First-principles data

DFT-HSE06 predicts that monoclinic NaLi23Nb8O32 (Cm, no. 8) has an energy of formation of -2.49 eV/atom.
DFT-r2SCAN predicts that a hexagonal WNiP2(10-14) slab (P63/mmc, no. 194) (NSP calculation) has a work function of 5.00 eV.
DFT-r2SCAN predicts that Co9GaB8 (Cmcm) (no spin) has a density of 7.73 g/cm³, a cohesive energy of 5.40 eV/atom and a states at Fermi level of 0.819 per eV per atom.
DD-r²SCANH with spin-orbit coupling predicts that spinel MgGa2O4 has a calculated band gap of 6.69 eV.
r²SCAN+rVV10 gives monoclinic KNa3Al4Te6 (C2/m, no. 12) a net moment of 0.00 μB/atom.
r²SCAN+rVV10 gives monoclinic Ca2DyRuO6 (C2/m, no. 12) an energy of formation of -2.77 eV/atom.
DFT-r2SCAN predicts that trigonal Sc3CuGa2 (P-3m1, no. 164) has an energy of formation of -0.54 eV/atom.
DFT-r2SCAN gives the (013) surface of TaFeSi (Pnma) a surface energy of 2.56 J/m2.
DFT-r2SCAN gives K2NiF4-type Sr2TiO4 (remark: without LO-TO splitting) a top optical phonon of 565 cm-1. In the lab, it shows a highest zone-centre phonon of 578 cm⁻¹ (powder, Raman).
DFT-r2SCAN gives an orthorhombic NbPt2(110) slab (Immm, no. 71) a surface energy of 1.99 J/m2.
RPBE gives a B2 FeCo(110) slab (Pm-3m, no. 221) a surface energy of 2.08 J/m2.
r²SCAN+U+rVV10 predicts that VMo7Br16Cl8 (Cm) has a density of 4.17 g/cm³ and an energy above competing phases of 46 meV/atom.